When hexagonal Ca4Zn3F14 [P-62m, hexagonal] is calculated with r2SCAN, the centre wavenumber of the strongest Raman band is 203 cm-1, the % of total integrated Raman intensity in the dominant peak is 18, the differential Raman cross section per unit volume of the strongest line is 6.5 ×10⁻⁹ per cm per sr, the combined scattering efficiency of all Raman-active modes is 36 ×10⁻⁹ per cm per sr and the average ion-clamped dielectric constant is 2.37.
When SnSe2 [I-42d] is calculated with r2SCAN+rVV10 and r2SCAN, the centre wavenumber of the strongest Raman band is 172 cm-1, the % of total integrated Raman intensity in the dominant peak is 77, the differential Raman cross section per unit volume of the strongest line is 12000 ×10⁻⁹ per cm per sr, the combined scattering efficiency of all Raman-active modes is 16000 ×10⁻⁹ per cm per sr and the average ion-clamped dielectric constant is 6.97. As measured, SnSe2 (P-3m1) has an electronic permittivity of 9.4 (along c).
When Cs2Te3 [Cmc21] is calculated with r2SCAN+rVV10 and r2SCAN, the centre wavenumber of the strongest Raman band is 151 cm-1, the % of total integrated Raman intensity in the dominant peak is 47, the differential Raman cross section per unit volume of the strongest line is 140000 ×10⁻⁹ per cm per sr, the combined scattering efficiency of all Raman-active modes is 310000 ×10⁻⁹ per cm per sr and the average ion-clamped dielectric constant is 7.49.
When triclinic AsTeS2 [P1, triclinic] is calculated with r2SCAN+rVV10 and r2SCAN, the centre wavenumber of the strongest Raman band is 153 cm-1, the % of total integrated Raman intensity in the dominant peak is 61, the differential Raman cross section per unit volume of the strongest line is 240000 ×10⁻⁹ per cm per sr, the combined scattering efficiency of all Raman-active modes is 390000 ×10⁻⁹ per cm per sr and the average ion-clamped dielectric constant is 7.81.
We ran r2SCAN on hexagonal K2TiF6 [P6_3mc, hexagonal] and found that its centre wavenumber of the strongest Raman band is 606 cm-1, its % of total integrated Raman intensity in the dominant peak is 42, its differential Raman cross section per unit volume of the strongest line is 52 ×10⁻⁹ per cm per sr, its combined scattering efficiency of all Raman-active modes is 120 ×10⁻⁹ per cm per sr and its average ion-clamped dielectric constant is 2.19.
When Ga3AlSb4 [P-43m] is calculated with r2SCAN+rVV10 and r2SCAN, the centre wavenumber of the strongest Raman band is 220 cm-1, the % of total integrated Raman intensity in the dominant peak is 67, the differential Raman cross section per unit volume of the strongest line is 14000 ×10⁻⁹ per cm per sr, the combined scattering efficiency of all Raman-active modes is 20000 ×10⁻⁹ per cm per sr and the average ion-clamped dielectric constant is 13.64.
We ran r2SCAN on tetragonal HfZrGe2O8 [I-4m2, tetragonal] and found that its centre wavenumber of the strongest Raman band is 387 cm-1, its % of total integrated Raman intensity in the dominant peak is 25, its differential Raman cross section per unit volume of the strongest line is 140 ×10⁻⁹ per cm per sr, its combined scattering efficiency of all Raman-active modes is 540 ×10⁻⁹ per cm per sr and its average ion-clamped dielectric constant is 4.08.
When hexagonal NaPO3NH3 [P6_3, hexagonal] is calculated with r2SCAN, the centre wavenumber of the strongest Raman band is 3029 cm-1, the % of total integrated Raman intensity in the dominant peak is 23, the differential Raman cross section per unit volume of the strongest line is 69 ×10⁻⁹ per cm per sr, the combined scattering efficiency of all Raman-active modes is 300 ×10⁻⁹ per cm per sr and the average ion-clamped dielectric constant is 2.41.
We ran r2SCAN on gamma-Cu3Sn [Fm-3m, cubic] and found that its centre wavenumber of the strongest Raman band is 130 cm-1.
We ran r2SCAN on cubic Laves phase YNi2 and found that its centre wavenumber of the strongest Raman band is 185 cm-1.
We ran r2SCAN+rVV10 and r2SCAN on tetragonal In2TeS2 [I4_1md, tetragonal] and found that its centre wavenumber of the strongest Raman band is 177 cm-1, its % of total integrated Raman intensity in the dominant peak is 47, its differential Raman cross section per unit volume of the strongest line is 2200 ×10⁻⁹ per cm per sr, its combined scattering efficiency of all Raman-active modes is 4700 ×10⁻⁹ per cm per sr and its average ion-clamped dielectric constant is 5.52.
When orthorhombic AgAlTeSe [I2_12_12_1, orthorhombic] is calculated with r2SCAN+rVV10 and r2SCAN, the centre wavenumber of the strongest Raman band is 166 cm-1, the % of total integrated Raman intensity in the dominant peak is 44, the differential Raman cross section per unit volume of the strongest line is 1400 ×10⁻⁹ per cm per sr, the combined scattering efficiency of all Raman-active modes is 3100 ×10⁻⁹ per cm per sr and the average ion-clamped dielectric constant is 6.89.